Simulation summary

Cs2Li4PSb in Pmm2 was studied in PET-MAD-S 1.6 (machine-learned potential) (remark: without LO-TO splitting), where its highest optical phonon frequency at Γ equals 455 cm-1. Within rVV10, GeSnS3Te in P3m1 is found to have a bulk modulus B of 38 GPa. ordered ZnS0.75Te0.25 in P-4m2 was studied in B1WC, where its calculated direct band gap equals 2.081 eV. RuNiCuAl3 in Amm2 was studied in DFT (PBEsol), where its min. optical phonon freq. at Γ (imag. as negative) equals 116.2 cm-1. MoNi3 in Pm-3n was studied in BLYP (remark: doubtful: it includes the strain energy of another functional's geometry), where its formation energy equals -0.01 eV per atom. SrAgSi3 in I4mm (under biaxial strain of +2.4% in the (110) plane) was studied in DFT-LDA, where its density of states within about 0.2 eV of the Fermi energy equals 0.240 states/eV per atom. L10 CoPt (uniaxial [110] strain of +2.4%) was studied in LAK, where its cell volume per atom equals 14.0 Å³ per atom. Experimentally, unstrained CoPt (P4/mmm) has a volume of 13.34 Å³/atom (diffraction). LiAgSe in P63/mmc was studied in DFT (PBEsol), where its cell volume per atom equals 18.5 Å³ per atom.